First-principles data

formula; space group; case; theory; remark; enthalpy of formation [eV per atom]; observed
NaLaZrTiO6; P2/m, monoclinic; -; MACE-MPA-0 (machine-learned potential); -; -3.2; -
Cu12Sn2SiGe; Fmm2; -; RPBE; doubtful: it includes the strain energy of another functional's geometry; 0.0; -
ordered Mg1.5Zn0.5SnO4; Pm, monoclinic; -; r2SCAN; doubtful: it includes the strain energy of another functional's geometry; -2.3; -
Hf5CP3N; Cm, monoclinic; -; r2SCAN; -; -1.3; -
ordered InSb0.75P0.25; P-43m, cubic; -; PBE+D3; -; -0.1; -
ordered GeS0.25Se0.25Te0.5; Pm, monoclinic; two-dimensional (2D) nanosheet, thickness 1 layer; LDA; -; -0.1; -
ordered W0.5Mo0.5Se2; Pmma, orthorhombic; two-dimensional (2D) nanosheet, thickness 1 layer; r2SCAN; doubtful: it includes the strain energy of another functional's geometry; -0.7; -
ScInO3; R3c, rhombohedral; -; MACE-MPA-0+D3(BJ) (machine-learned potential); -; -2.8; -
Li2AsPSe4; P1; -; PBE; -; -0.5; -
EuMg2Bi2; P-3m1; -; PET-OMat-S (machine-learned potential); -; -0.5; -
Nb3TiO8; Cmmm, orthorhombic; -; PW91; doubtful: it includes the strain energy of another functional's geometry; -2.8; -
ordered Zr0.5Ti0.5O2; I41/amd, tetragonal; -; PBE; -; -3.2; ZrTiO4 (orthorhombic alpha-PbO2 type, disordered, Pbcn): formation enthalpy -2015 kJ/mol (powder, 298 K, oxide-melt solution calorimetry with tabulated oxide enthalpies)
GaAl2PAs2; P3m1, trigonal; -; PBE+D3(BJ); doubtful: it includes the strain energy of another functional's geometry; -0.4; -
ordered YAl2In0.5Ga0.5N4; C2/m, monoclinic; -; PET-OMat-S (machine-learned potential); -; -0.9; -
ordered Sn0.5Si0.5O2; Pmn21, orthorhombic; -; MACE-MPA-0 (machine-learned potential); -; -2.2; -
InP; P63/mmc, hexagonal; -; PBE; -; 0.1; InP (F-43m): formation enthalpy -88.7 kJ/mol, or -0.46 eV/atom (298 K)
BiSb3Se2Te4; Cm, monoclinic; two-dimensional (2D) nanosheet, thickness 1 layer; PBE+D4; doubtful: it includes the strain energy of another functional's geometry; -0.1; -
InGaP2; Cm; -; PET-OMAD-S (machine-learned potential); -; -0.3; -
ordered Hf1.5Zr1.5CN2; Amm2, orthorhombic; -; PET-MAD-S 1.6 (machine-learned potential); -; -1.7; -
Al2NP; P-4m2, tetragonal; -; PBE; -; -0.8; -
BiMnO3; R3c, rhombohedral; -; PBEsol; -; -1.5; -
ordered W0.5Mo0.5SeTe; Cm, monoclinic; -; LDA; doubtful: it includes the strain energy of another functional's geometry; -0.4; -
YSiGeTaO8; I-4m2; -; MACE-MPA-0 (machine-learned potential); -; -2.8; -
Fe2Co3PtNi2; R3m; -; PET-OMat-S (machine-learned potential); -; 0.0; -